formula  space group  case  functional  remark  result  observed
orthorhombic CsAuAgCl3  Ama2  -  HSE  -  calculated electronic band gap 3.3 eV  -
monoclinic Li2MnO3  -  under 3 GPa pressure  DFT-LDA  -  lattice parameter along the a axis 4.801 Å; b-axis lattice constant 8.303 Å; unit cell dimension c 4.862 Å; calculated density 4.245 g/cc; ⟨dNN⟩ 1.907 Å; smallest first-neighbour distance of manganese 1.868 Å  Li2MnO3 (monoclinic C/2m, C2/m) at ambient pressure: density 3.868 g/cm³ (powder, pycnometry); Li2MnO3 (monoclinic layered, C2/m): a = 4.926, b = 8.512, c = 5.022 Å (powder XRD, on the paper's own axes)
orthorhombic cobalt monoboride  Pnma  (001) biaxial strain, ε = +1.6%  PET-MAD-S 1.6 (machine-learned potential)  -  atomic volume 8 Å3/atom  unstrained CoB (Pnma): volume 7.86 Å³/atom (diffraction)
Janus SnSSe  -  -  rev-vdW-DF2  -  calculated electronic band gap 0.7 eV  SnSSe (alloy, P-3m1): band gap 1.59 eV (nanostructure, diffuse reflectance)
Mg2Zn5O7  R3m  -  r²SCAN  -  calculated electronic band gap 1.5 eV  -
monoclinic InGa3Al2N6  Cm  (001) in-plane biaxial strain of +2%, no out-of-plane cell relaxation  r²SCAN  -  ΔE vs. the undeformed cell 12.77 meV/atom; average in-plane stress (σxx + σyy)/2 (tensile > 0) 8.635 GPa  -
rhombohedral cuprous aluminate  R-3m  -  r²SCAN  -  atomic volume 9 Å3/atom  volume 10.04 Å³/atom (diffraction)
InAlO3  P63/mmc  +2% biaxial strain in the (0001) plane  MACE-MPA-0 (machine-learned potential)  -  ΔE vs. the undeformed cell 8.091 meV/atom; average in-plane stress (σxx + σyy)/2 (tensile > 0) 5.540 GPa  -
orthorhombic WCrO4  Cmmm  -  SCAN  doubtful: the cell's symmetry or starting geometry may have kept it from a lower structure  density of electronic states g(E) within roughly 0.4 eV on either side of the Fermi level 0.155 states/eV per atom; maximum local spin moment 2.783 μB  -
ordered Mo0.25W0.75Se2  -  2D sheet, +3% equibiaxial in-plane strain  GGA-PBEsol  -  ΔE vs. the undeformed cell 23.99 meV/atom; average in-plane stress σ2D (+ tensile, − compressive) 3.979 N/m  -
rhombohedral InGaS3  R3c  (0001) biaxial strain, ε = -3%  DFT-LDA  -  calculated smallest direct gap 0.329 eV  unstrained InGaS3 (P61): band gap 2.73 eV (imaging spectroscopic ellipsometry)
Sn2SeS3  -  sheet, +1.5% biaxial strain in its plane  revPBE  -  ionization potential 6.6 eV  -
cadmium chloride  -  2D sheet, +1% equibiaxial in-plane strain  PW91  -  ionization potential 8.1 eV  -
rhombohedral KAgTa2O6  R32  -  MACE-MPA-0 (machine-learned potential)  doubtful  polycrystalline shear modulus in the Voigt-Reuss-Hill approximation 99.92 GPa; isotropic Young's modulus in the Voigt–Reuss–Hill (VRH) scheme 254.2 GPa; Poisson's ratio (Voigt–Reuss–Hill average) 0.272; speed of sound (longitudinal, polycrystalline) 6.415 km s⁻¹; transverse elastic wave velocity in the polycrystal 3.591 km s⁻¹; elastic-constant Debye temperature TD 506.6 K  -
orthorhombic ordered TaSi0.5Ge0.5  Pmmm  -  r²SCAN  -  atomic volume 16 Å3/atom  -
tetragonal InAl2  I4/mmm  -  GGA-PBE  -  density of electronic states g(E) within roughly 0.2 eV on either side of the Fermi level 0.415 states/eV per atom; avg. Fermi velocity vF 12.18 10⁵ m/s  -
monoclinic TaMoSe4  P2/m  -  vdW-DF-cx  -  density of electronic states g(E) within roughly 0.2 eV on either side of the Fermi level 0.532 states/eV per atom  -
hexagonal ordered Co2In0.5Al0.5  P-6m2  -  PET-OMat-S (machine-learned potential)  -  polycrystalline shear modulus in the Voigt-Reuss-Hill approximation 34.59 GPa; isotropic Young's modulus in the Voigt–Reuss–Hill (VRH) scheme 96.25 GPa; elastic stiffness coefficient c11 235.6 GPa; elastic stiffness coefficient c12 145.2 GPa; elastic stiffness coefficient c13 64.70 GPa; elastic stiffness coefficient c33 306.6 GPa  -
trigonal Mo2S2SeTe  P3m1  uniaxially strained by +1% along [0001]  PBE+D3(BJ)  -  avg. transverse strain εT -0.049 %  -
PtPd  I41/amd  +1.2% shear strain between [001] and [110]  revPBE  -  density of electronic states g(E) within roughly 0.2 eV on either side of the Fermi level 2.037 states/eV per atom; avg. Fermi velocity vF 2.537 10⁵ m/s; ΔE vs. the undeformed cell 0.562 meV/atom; tangential stress 1.007 GPa  -
β-yttrium pyrosilicate  C2/m  uniaxially strained by +0.5% along [001]  GGA-PBE  -  distance from silicon to the furthest atom in its first coordination sphere 1.649 Å; avg. transverse strain εT -0.165 %  -
cubic strontium stannate  Pm-3m  uniaxially strained by +1% along [111]  GGA-PBE  doubtful  direction-averaged hole mass mh (harmonic mean) 1.032 mₑ  -
2H-tungsten disulfide  P63/mmc  -  r2SCAN+rVV10  without LO-TO splitting  highest optical phonon frequency at Γ 442 cm^-1  highest zone-centre phonon 438.3 cm⁻¹ (powder, 300 K, infrared reflectance)
In4Ga2PNAs4  C222  -  DFT-LDA  -  formation energy from the elements -0.2 eV atom⁻¹  -
orthorhombic Mg2CdZn2Te5  Imm2  (010) biaxial strain, ε = +0.75%  GGA-PBEsol  -  ΔE vs. the undeformed cell 0.803 meV/atom; average in-plane stress (σxx + σyy)/2 (tensile > 0) 0.547 GPa  -
SrAg2ZrSn2  R3m  +1.6% biaxial strain in the (0001) plane, other dimensions held  MACE-MPA-0 (machine-learned potential)  -  ΔE vs. the undeformed cell 5.557 meV/atom; average in-plane stress (σxx + σyy)/2 (tensile > 0) 2.049 GPa  -
calcite-type nickel carbonate  -  uniaxially strained by -1% along [11-20]  r²SCAN  -  maximum local spin moment 1.679 μB; ΔE vs. the undeformed cell 0.764 meV/atom; axial stress under uniaxial loading (tensile positive) -2.482 GPa  NiCO3 (R-3c): ordered moment 1.9 μB (for Ni, at 4.5 K, by neutron diffraction, on a powder)
monoclinic Ge3Sb2S3Te3  Cm  (100) biaxial strain, ε = -0.75%  r²SCAN  -  distance from tellurium to the furthest atom in its first coordination sphere 3.360 Å; strain component in the direction normal to (100) 0.430 %  -
rhombohedral sodium bismuthate  R3c  initial space group R3c  SevenNet-0 (machine-learned potential)  without LO-TO splitting  highest optical phonon frequency at Γ 580 cm^-1  -
monoclinic GaSb4As5  Cm  -  BLYP  -  calculated electronic band gap 0.8 eV  -
In2Ga2AlN5  I-4m2  -  r²SCAN  -  calculated smallest direct gap 1.227 eV  -
trigonal Ti2Re2S7Se  P3m1  -  GGA-PBE  doubtful: it includes the strain energy of another functional's geometry  formation energy from the elements -0.7 eV atom⁻¹  -